At the PBEsol+DMFT level, RuAl2 [Fddd] (at 3 GPa) shows a calculated Eg of 0.00 eV. Experimentally, RuAl2 (Fddd) at ambient pressure has a band gap of 0.3 eV (polycrystal, 95% dense, Arrhenius fit of resistivity above 500 K). According to DFT (LDA), monoclinic Ba2Au2Sn [C2/m] has a calculated Eg of 0.00 eV. According to CAM-B3LYP, Ga2B4N3P3 [C222] has a calculated Eg of 3.88 eV. At the DFT-HSE06 level, tetragonal Ca2HgNAs [P4/mmm] shows a calculated Eg of 0.00 eV. At the DFT-r2SCAN level, tetragonal SSe2 [P41212] shows a calculated Eg of 0.80 eV. According to DFT-HSE06, cubic MgTiRhIn [F-43m] has a calculated Eg of 0.82 eV. According to N12-SX, monoclinic CsVCl6 [C2/m] has a calculated Eg of 1.92 eV. According to HSEsol, cubic ZrRuAl2 [F-43m] has a calculated Eg of 0.64 eV. According to DFT-HSE06, Cu2ZnIn2Se5 [Cm] has a calculated Eg of 0.77 eV. At the MGGAC level, Nb4Co3Ir [I4/mmm] (-4.5% uniaxial strain along [110], other dimensions held) shows a calculated Eg of 0.00 eV. At the LDA (VWN) level, tetragonal Co2NbSi2 [I4/mmm] (in the Co2HfSi2 lattice) shows a calculated Eg of 0.00 eV. At the HISS level, Mn3Ga [Fm-3m] shows a calculated Eg of 0.00 eV. In experiments on Mn3Ga (tetragonal DO22, I4/mmm), the band gap is 0 eV (a metal, no gap).